1. TaV2C (space group Cmcm): vdW-DF3-opt2 calculated band gap 0.0 eV
2. Ti4N2AsSb (space group P-6m2): HSE06 hybrid DFT heat of formation -1.3 eV/atom
3. ordered Ga0.25Al0.75N (space group P-43m), +1.5% (001) biaxial strain: r2SCAN meta-GGA calculated band gap 3.8 eV [experiment: Ga0.25Al0.75N (alloy, wurtzite, P63mc): band gap 5.25 eV (film, 300 K, deep-UV photoluminescence)]
4. stannite Ag2CdSnSe4, +3% (110) biaxial strain: HSE06 hybrid DFT volume 29 A^3/atom
5. HfSSe (space group P3m1), at 0.5 GPa: r²SCAN+D3(BJ) (remark: without LO-TO splitting) highest-frequency Γ mode without LO–TO splitting 327 1/cm
6. Ti2CAs (space group R3m): GGA-PBEsol calculated band gap 0.0 eV
7. Ba3OTe2 (space group P-3m1): OFR2 heat of formation -2.0 eV/atom
8. RhIr2Al3 (space group P4/mmm): rSCAN near-Fermi-level density of states (DOS, window half-width ≈ 0.2 eV) 0.212 states/eV per atom
9. ordered Hg0.5Zn0.5Se (space group P-4m2): GGA-PBEsol G_H 19.94 GPa, Hill-averaged Young's modulus 53.64 GPa, elastic stiffness constant C11 88.77 GPa, elastic stiffness constant C12 33.06 GPa, elastic stiffness constant C13 50.14 GPa, elastic stiffness constant C33 75.67 GPa
10. LaTiPt2Ge2 (space group P-3m1): SevenNet-l3i5 (machine-learned potential) volume 19 A^3/atom
11. Hf4CuGeC2 (space group P-6m2): GGA-PBEsol G_H 43.80 GPa, Hill-averaged Young's modulus 120.3 GPa, elastic stiffness constant C11 289.5 GPa, elastic stiffness constant C12 98.09 GPa, elastic stiffness constant C13 102.0 GPa, elastic stiffness constant C33 243.2 GPa
12. FePd (space group I4_1/amd), +1% (001) biaxial strain: DFT-LDA magnetic moment 1.6 μB/atom [experiment: unstrained FePd (disordered fcc, Fm-3m): saturation moment per atom 1.5 μB (298 K, atomically disordered)]
13. Mo4CuPt3 (space group Amm2): PET-OMat-S (machine-learned potential) G_H 111.6 GPa, Hill-averaged Young's modulus 290.8 GPa, Poisson's ratio (Hill) 0.303, v_L (polycrystal) 5.262 km s⁻¹, v_t (polycrystal) 2.797 km s⁻¹, Debye temperature from elastic wave velocities 377.1 K
14. LaNi5Al2 (space group I4/mmm): SCAN near-Fermi-level density of states (DOS, window half-width ≈ 0.2 eV) 0.405 states/eV per atom
15. La3GaO (space group P4/mmm): vdW-DF-cx near-Fermi-level density of states (DOS, window half-width ≈ 0.2 eV) 0.937 states/eV per atom
16. ReB2 (space group R-3m), +1.6% biaxial strain in the (10-10) plane: BEEF-vdW volume 9 A^3/atom [experiment: unstrained ReB2 (P63/mmc): volume 9.08 Å³/atom (diffraction)]
17. TaNbRu6 (space group P4/mmm): AM05 volume 14 A^3/atom
18. SrIn2 (space group P4/nmm): r2SCAN meta-GGA (remark: doubtful) Drude plasma energy ħω_p averaged over directions 3.153 eV, ħω_p,ab 3.812 eV, unscreened plasma frequency along c 0.875 eV, product of resistivity and electron mean free path, averaged over directions 39.84 10⁻¹⁶ Ω m²
19. CaMg2P2 (space group P-3m1): r²SCAN+rVV10 heat of formation -1.1 eV/atom
20. CeAu2Al (space group Fm-3m): r2SCAN meta-GGA magnetic moment 0.2 μB/atom
21. ordered Ba2Zn0.5Cd0.5 (space group Cmmm), -4.5% (001) biaxial strain: HSE06 hybrid DFT volume 44 A^3/atom
22. MoPt2Ni (space group P4/mmm): EAM (force field) (remark: without LO-TO splitting) highest-frequency Γ mode without LO–TO splitting 217 1/cm
23. ScAl2N3 (space group I-4m2), at 5 gigapascals: r2SCAN meta-GGA (remark: without LO-TO splitting) highest-frequency Γ mode without LO–TO splitting 786 1/cm
24. KBaBi (space group F-43m): N12-SX calculated band gap 1.2 eV
25. xenotime-type LuAsO4: HSE06+BSE (remark: doubtful) binding energy E_bind of the lowest momentum-direct exciton 0.705 eV, n_BSE(589 nm) 1.933
26. YNi3Cu2 (space group P6/mmm), +0.75% (0001) biaxial strain: DFT-LDA near-Fermi-level density of states (DOS, window half-width ≈ 0.2 eV) 0.690 states/eV per atom
27. CsRbSn2F6 (space group Amm2): TASK orientationally averaged effective hole mass (harmonic average) 0.804 m₀
28. Mn2OsSn (space group F-43m): GGA-PBEsol (remark: doubtful) near-Fermi-level density of states (DOS, window half-width ≈ 0.2 eV) 0.515 states/eV per atom, avg. Fermi velocity v_F 2.261 10⁵ m/s, DOS spin polarization near E_F 89.27 %, G_H 92.35 GPa, Hill-averaged Young's modulus 240.3 GPa, elastic stiffness constant C11 274.8 GPa
29. LaSe2 (space group Immm), +0.75% (010) biaxial strain: MACE-MPA-0 (machine-learned potential) E(ε) − E(0) 0.686 meV/atom, direction-averaged in-plane stress σ_ip (positive for tension) 0.500 GPa
30. Zn2Sn2SSe2Te (space group Pmm2): HSE06 hybrid DFT calculated band gap 0.0 eV
31. KLiBe2P2 (space group P-3m1): PET-MAD-S 1.6 (machine-learned potential) G_H 43.91 GPa, Hill-averaged Young's modulus 104.7 GPa, elastic stiffness constant C11 176.3 GPa, elastic stiffness constant C12 36.81 GPa, elastic stiffness constant C13 13.22 GPa, elastic stiffness constant C33 77.96 GPa
32. GaAlNP (space group Pmc21), at 6 GPa: r2SCAN meta-GGA first-shell Al bond distance (max.) 1.876 Å, volume strain ε_V -4.225 %